With PBE0@PBE, we obtain for wurtzite ZnS (+2.4% shear strain between [11-20] and [1-100]) a calculated direct gap E_g,dir of 3.902 eV. Measurements on unstrained ZnS (2H, P63mc) find a band gap of 3.91 eV (2 K, gap at Gamma).

With HSE06 hybrid DFT, we obtain for TiZrO4 (Cmmm) (on the lattice of TiGeO4) a calculated direct gap E_g,dir of 4.247 eV. When unstrained TiZrO4 (alloy, Pbcn) is measured, the band gap is 3.65 eV (diffuse reflectance at room temperature).

With PBE0@PBE, we obtain for GeSi5C6 (P31m, #157) a calculated direct gap E_g,dir of 3.864 eV.

Calculations on MgCd3S2Se2 (Amm2, #38) (+2.4% biaxial strain in the (010) plane, other dimensions held) with HSE06 hybrid DFT yield a calculated direct gap E_g,dir of 2.039 eV.

Calculations on Sr2CaMoO6 (strontium calcium molybdenum oxide) (Fm-3m, #225) (on the lattice of Ba2CaMoO6) with GGA-PBE yield a calculated direct gap E_g,dir of 2.060 eV. Measurements on unstrained Sr2CaMoO6 (P21/c) find an optical gap of 2.7 eV (at room temperature, from the onset of optical absorption).

Calculations on cubic Cs3Sb with DFT-LDA yield a calculated direct gap E_g,dir of 1.016 eV. As measured, Cs3Sb (alloy, Fd-3m) has a band gap of 1.6 eV (300 K).

With r2SCAN0, we obtain for Cd2SnGeO6 (R3, #146) a calculated direct gap E_g,dir of 3.757 eV.

Calculations on Ga4Al4NP7 (Cm, #8) (+3.6% shear strain between [001] and [010]) with DFT-LDA yield a calculated direct gap E_g,dir of 0.152 eV.

With r2SCAN meta-GGA, we obtain for Hf2ZrS6 (hafnium zirconium sulfide) (R-3, #148) (+2% biaxial strain in the (0001) plane) a calculated direct gap E_g,dir of 1.853 eV.

With B3LYP, we obtain for InGa5N6 (indium gallium nitride) (P3m1, #156) a calculated direct gap E_g,dir of 2.398 eV.

Calculations on InGaAl2O6 (indium gallium aluminum oxide) (Cm, #8) (+1.5% biaxial strain in the (010) plane) with GGA-PBEsol yield a calculated direct gap E_g,dir of 2.695 eV.

Calculations on YCl3 (yttrium chloride) (R-3, #148) (at 1 GPa) with HSE06@PBE yield a calculated direct gap E_g,dir of 6.273 eV.